First-principles data

At the OFR2 level, PdNb<sub>2</sub>Se<sub>6</sub> [C2/m, no. 12] (biaxially strained by -0.75% in the (100) plane) shows a density of states within about 0.2 eV of the Fermi level of 0.533 states/eV per atom.
According to hybrid DFT (HSE06), LaAu<sub>4</sub>Ge<sub>3</sub> [P4/mmm, no. 123] has a calculated band gap of 0.00 eV.
According to hybrid DFT (HSE06), Sc<sub>2</sub>W [I4/mmm, no. 139] has a calculated band gap of 0.00 eV.
According to hybrid DFT (HSE06), MgTiF<sub>6</sub> [P-31c, no. 163] (uniaxial strain ∥ [0001]: -3%) has a volume of 12.4 Å³ per atom.
At the DFT (PBEsol) level, Cr2ZrS4 [C2/m] (spins alternating (100) planes) shows a net moment of 0.00 μB per atom.
According to MACE-MPA-0+D3(BJ) (machine-learned potential), C10H10Cl4N2Pt [C2/m] (at 2 GPa) has a volume of 10.8 Å³ per atom. Measurements on C10H10Cl4N2Pt (C2/m) at ambient pressure find a volume of 11.74 Å³/atom (173 K, diffraction).
At the DFT (PBEsol) level, hcp In [P63/mmc] (remark: without LO-TO splitting) shows a top optical phonon of 123 cm⁻¹.
At the DFT (PBEsol) level, Ti2CuAl [Pmmm] shows an energy of formation of -0.23 eV per atom.